According to EAM (force field), intermetallic Ta₂PtCu [P4/mmm] (remark: doubtful: it relaxed to a cell whose proportions differ from the given one's by over 8%) has a lowest optical phonon at the zone centre (negative if imaginary) of 96.38 cm⁻¹.

At the LDA level, ZrCrMo₄N₆ (zirconium chromium molybdenum nitride) [P3m1] shows a density of states within about 0.4 eV of the Fermi level of 0.521 states/eV per atom, a spin polarisation near the Fermi level of 10.49 % and a largest spin moment on one atom of 1.184 μB.

According to PBE, a nanosheet of SbVSe₄ (uniaxial strain of +1.6% in the sheet plane, transverse to the shortest primitive vector) has a density of states within about 0.2 eV of the Fermi level of 0.534 states/eV per atom, a spin polarisation near the Fermi level of 36.13 % and a largest spin moment on one atom of 0.858 μB.

At the PBE level, Ga₄Sb₃Bi [P4̄3m] (ε_biax = +0.8% in the (001) plane) shows a density of states within about 0.2 eV of the Fermi level of 0.026 states/eV per atom, an energy relative to the unstrained cell of 0.708 meV/atom and a mean in-plane stress, positive in tension of 0.543 GPa.

According to rVV10, Ga₄TeSe₃ [P3m1] (+2.25% [112̄0] uniaxial strain) has a volume of 28 Å³/atom.

At the PBE+D3(BJ) level, HfCl₄ (hafnium chloride) [P2/c] (remark: doubtful) shows a volume of 27 Å³/atom. In experiments on it, the volume is 27.35 Å³/atom (diffraction).

According to PET-OMat-S (machine-learned potential), InGaSb2 [P3m1] has a shear modulus (Hill average) of 20.90 GPa, a Young's modulus (Hill average) of 53.17 GPa, an elastic constant C11 of 68.31 GPa, an elastic constant C12 of 27.70 GPa, an elastic constant C13 of 19.07 GPa and an elastic constant C33 of 81.37 GPa.

At the PBE level, Al₃InN₄ (aluminum indium nitride) [Pm3̄m] shows a mean electronic relative permittivity of 5.944.

According to PBEsol, Cu₈O₃S [P4̄2m] has a lattice constant a of 4.334 Å, a lattice constant c of 8.956 Å, a density of 5.809 g/cm³ and a mean distance to the nearest neighbour of 1.856 Å.

At the r2SCAN level, InGa₃AlP₅ (indium gallium aluminum phosphide) [R3m] shows a volume of 21 Å³/atom.

According to PBEsol, Fe₂SSe [P6̄m2] (at 4 GPa) has a volume of 12 Å³/atom.

According to rev-vdW-DF2, ZrSn₃S₄Se₄ [P3m1] has a formation energy of -0.7 eV/atom.